AgInS [Ima2], on the lattice of AgAuS by PBEsol+D3(BJ) -> electronic density of states near the Fermi level (within about 0.4 eV) 0.339 states/eV per atom
sodium lithium manganese hydride (Na2LiMnH6) [P-3m1] by PET-OMat-S (machine-learned potential) -> bulk modulus B 21 GPa
SrRh2Ga2 [Fddd] by DFT-r2SCAN -> lattice constant a 5.784 angstrom, unit-cell edge length b 10.51 angstrom, c-axis length 13.40 angstrom, theoretical density 7.063 g cm⁻³, average distance from each atom to its closest neighbor 2.586 angstrom; vs experiment: a = 5.732, b = 10.513, c = 13.437 Å (X-ray diffraction, on the paper's own axes)
MgZrCo2 intermetallic [Fm-3m] by PET-OMat-S (machine-learned potential) -> bulk modulus B 128 GPa
bismuth vanadium fluoride (BiVF6) [R-3] by DFT-r2SCAN (remark: doubtful) -> c-axis length 14.76 angstrom
barium calcium tin oxide (BaCaSn2O6) [R32] by RPA@r2SCAN -> ΔHf -2.48 eV atom⁻¹
zirconium cobalt tin antimonide (Zr8Co4SnSb3) [Cm] by DFT-PBEsol -> average distance from the Zr site to its first coordination shell 2.630 angstrom
Co3AuAl4 [P3m1] by r2SCAN+rVV10 -> electronic density of states near the Fermi level (within about 0.2 eV) 0.477 states/eV per atom, degree of spin polarisation around EF -37.15 %, GH 40.64 GPa, E_VRH 110.8 GPa, elastic modulus C11 183.3 GPa, elastic modulus C12 135.3 GPa
HfSn2Se6 [R-3], -1% biaxial strain in the (0001) plane by r2SCAN+D3(BJ) -> E_strain 2.177 meV atom⁻¹, mean in-plane stress σ∥ (positive = tensile) -1.307 GPa
yttrium indium manganese oxide (YInMn2O7) [Imma] by DFT-PBEsol -> average volume per atom 10.6 A^3/atom
Li2HgSiSe3Te [Cm] by PET-MAD-S 1.6 (machine-learned potential) -> average volume per atom 25.6 A^3/atom
LaMnSbO6 [P312], +2% biaxial strain in the (0001) plane by DFT-PBEsol -> average volume per atom 13.3 A^3/atom
silica [I-42d], at 6 GPa by rSCAN -> electron band mass 0.50 m0; vs experiment: SiO2 (amorphous): electron mass = 0.5 m_e (film, tunnelling effective mass, thermally grown thin oxide, Fowler-Nordheim tunnelling)
yttrium scandium indium nitride (YSc2InN4) [Pmmm] by GW (G0W0 from PBE) -> computed lowest direct bandgap 1.653 eV
YCoZn4 intermetallic [F-43m], at 10 GPa by rSCAN -> directional harmonic mean hole mass ⟨1/mh*⟩⁻¹ 0.215 m0
Ti3Sn intermetallic [Pm-3m], +2.4% biaxial strain in the (110) plane by DFT-r2SCAN -> average volume per atom 18.5 A^3/atom
C6H4F8N2O6 [P-1] by vdW-DF3-opt2 (remark: doubtful) -> directional harmonic mean hole mass ⟨1/mh*⟩⁻¹ 6.242 m0
Cd5HgS3Te3 [Cm], +0.8% biaxial strain in the (001) plane by DFT-r2SCAN -> average volume per atom 30.4 A^3/atom
InAlPAs [P3m1], +1.5% uniaxial strain along [1-100] by r2SCAN+D3(BJ) -> computed bandgap energy 1.32 eV
PbZnTe2 [R3m], -1% biaxial strain in the (0001) plane by SG4 -> computed lowest direct bandgap 0.978 eV
Sc4ZrAg intermetallic [P4/mmm] by rev-vdW-DF2 (remark: doubtful: it includes the strain energy of another functional's geometry) -> ΔHf -0.06 eV atom⁻¹
InBiTa2O8 [I-4], on the lattice of InBiV2O8 by DFT-r2SCAN -> electron band mass 0.89 m0
CdMg4S3Te2 [Imm2] by DFT-PBEsol -> ΔHf -1.01 eV atom⁻¹
GaAlSTeSe [P1], -1% biaxial strain in the (100) plane by B3PW91 -> computed lowest direct bandgap 3.203 eV, median of the optical transition energies 6.438 eV